| Formula | Space group | expt. | Method | Calculated band gap [eV] |
|---|---|---|---|---|
| monoclinic iron(II) titanate | Cc, no. 9 | - | r²SCAN+U | 1.72 |
| trigonal CsSnBiAs2 | P3m1, no. 156 | - | HSE06 | 0.59 |
| trigonal K2Na6Ni3Ga4 | P-3m1, no. 164 | - | r²SCAN+rVV10 | 0.00 |
| GaGeTe | R-3m | - | G0W0 with spin-orbit coupling | 1.03 |
| cubic Cs2MnVBr6 | Fm-3m, no. 225 | - | HSE06 | 3.08 |
| CaHSeI | P3m1 | - | G0W0 with spin-orbit coupling | 5.72 |
| trigonal RbAu3Se2 | P-3m1, no. 164 | - | G0W0 with spin-orbit coupling | 2.01 |
| tetragonal MnAgAs | P4/nmm, no. 129 | - | HSE06 | 0.84 |
| Be2AlF7 | P63/m | - | HSE06 | 10.53 |
| K2LiGaF6 | Fm-3m | - | r2SCAN | 7.58 |
| triclinic GeSiAs2O7 | P1, no. 1 | - | HSE06 | 5.47 |
| cubic cesium silver bismuth chloride | - | band gap 2.77 eV (double perovskite) | HSE06 | 2.76 |
| monoclinic Tl3AgTe2 | P2_1/c, no. 14 | - | HSE06 | 0.89 |
| rhombohedral Cs2PbGeI6 | R-3, no. 148 | - | r²SCAN+rVV10 | 1.25 |
| cubic TiCrRh2 | Fm-3m, no. 225 | - | r2SCAN | 0.00 |
| cubic potassium hexaiodoplatinate | - | K2PtI6 (P4/mnc): band gap 1.36 eV (powder) | r²SCAN+rVV10 | 0.39 |
| tetragonal SrPd2Sb2 | P4/nmm, no. 129 | band gap 0 eV (CaBe2Ge2 type, a metal, no gap) | r2SCAN | 0.00 |
| Cs2ZnOs(CN)6 | Fm-3m | - | HSE06 | 5.47 |
| tetragonal RbSnIBr2 | P4/mbm, no. 127 | - | G0W0 with spin-orbit coupling | 1.31 |
| tetragonal LaThN2I | I4mm, no. 107 | - | HSE06 | 2.54 |
| trigonal Cu3Ge4Te2I7 | P3m1, no. 156 | - | HSE06+D3 | 1.06 |
| hexagonal BaCdGe | P6_3/mmc, no. 194 | - | r2SCAN | 0.00 |
| tetragonal Au2SiP2 | I-42d, no. 122 | - | r2SCAN | 0.00 |
| Ti2O3S | C2/m | - | HSE06 | 1.50 |
| GeSeS | I212121 | - | HSE06 | 2.99 |
| MgBr2 | R-3m | MgBr2 (P-3m1): band gap 8.2 eV | r²SCAN+rVV10 | 5.15 |
| orthorhombic Y3Os8B6 | Fmmm, no. 69 | band gap 0 eV (a metal, no gap) | PBE | 0.00 |
| rhombohedral ordered SnAs0.5P0.5 | R3m, no. 160 | - | HSE06 | 0.00 |
| tetragonal NaAgF4 | I4/mcm, no. 140 | - | HSE06 | 3.45 |
| Li2BeH4 | I-4 | - | HSE06 | 5.62 |
| orthorhombic BaMg2Ge2O7 | Cmcm, no. 63 | - | r2SCAN | 4.11 |
| cubic LiAgTe | F-43m, no. 216 | - | an optimally tuned hybrid with spin-orbit coupling | 1.76 |